{"compound": "Ag", "method": "DFT (PBE)", "remark": "doubtful", "DOS within ~0.2 eV of EF [states/eV per atom]": 0.276}
{"compound": "Ga₅Al₃N₈", "space_group": "Cm", "system": "+2.4% biaxial strain in the (001) plane, other dimensions held", "method": "MACE-MPA-0 (machine-learned potential)", "strain energy Es [meV/atom]": 16.90, "mean in-plane stress σ∥ (positive = tensile) [GPa]": 9.627}
{"compound": "W₂ReO₉", "space_group": "P4/mmm", "method": "LAK", "remark": "doubtful: it includes the strain energy of another functional's geometry", "formation energy per atom [eV/atom]": -2.14}
{"compound": "Zn₂SiO₄ phase II", "system": "+3.6% uniaxial strain along [001]", "method": "DFT (PBEsol)", "calculated electronic band gap [eV]": 2.70, "experiment": "unstrained Zn2SiO4 (willemite, R-3): band gap 5.4 eV"}
{"compound": "CuPt-ordered InGaAs₂", "system": "-1.5% biaxial strain in the (0001) plane, other dimensions held", "method": "DFT (PBEsol)", "⟨dNN⟩ [Å]": 2.484, "minimum distance from As to its nearest neighbors [Å]": 2.443, "first-shell As bond distance (max.) [Å]": 2.611}
{"compound": "La2FeAlO6", "space_group": "P4/mmm", "method": "MACE-MPA-0 (machine-learned potential)", "lowest optical phonon frequency at Γ (imaginary shown as negative) [cm-1]": 47.76}
{"compound": "orthorhombic GeS", "space_group": "Pnma", "method": "DFT (LDA)", "remark": "doubtful: it includes the strain energy of another functional's geometry", "relative energy vs. the Cmcm polymorph [meV/atom]": -29.28}
{"compound": "orthorhombic PtSi", "space_group": "Pnma", "system": "-2.4% biaxial strain in the (001) plane", "method": "SevenNet-l3i5 (machine-learned potential)", "mean atomic volume [Å³ per atom]": 15.1, "experiment": "unstrained PtSi (Pnma): volume 14.79 Å³/atom (diffraction)"}